DFT results

When As$_3$FO$_{12}$Sr$_5$ (P6$_3$/m) (carriers: electrons) is calculated with HSE06 with spin-orbit coupling where it matters, over all directions, the electron effective mass is 0.46 m_e.
We ran HSE06 hybrid DFT on Al$_8$O$_{28}$PV$_7$ (P1) and found that its density is 3.46 g/cm³ and its energy above competing phases is 89 meV/atom.
When As$_4$Mg (P4$_1$2$_1$2) is calculated with r2SCAN+rVV10, the volume is 23.1 Å³/atom. In experiments on it, the volume is 22.91 Å³/atom (diffraction).
We ran HSE06 hybrid DFT on HfI$_{18}$Mg$_3$Sn$_4$ (P3) and found that its calculated band gap with spin-orbit coupling is 2.15 eV, its density is 4.29 g/cm³ and its energy above competing phases is 36 meV/atom.
When Co6O7(OH)5 (P21/m) is calculated with r2SCAN meta-GGA, the shear modulus is 108 GPa and the Young's modulus is 267 GPa.
We ran r2SCAN+rVV10 on Cs3K2Mg4F13 (I4/mmm) and found that its formation energy is -3.52 eV/atom.
When H$_{i}$ in tetragonal InLiO$_2$ is calculated with the study of a defect (r2SCAN, against HSE06's band edges), the defect's formation energy in mid-gap, under the growth that favours it is 0.16 eV.
We ran r2SCAN+rVV10 on Ca$_5$N$_3$ (C2/c) (remark: the magnetic order is undecided) and found that its magnetic moment is 0.09 μB/atom.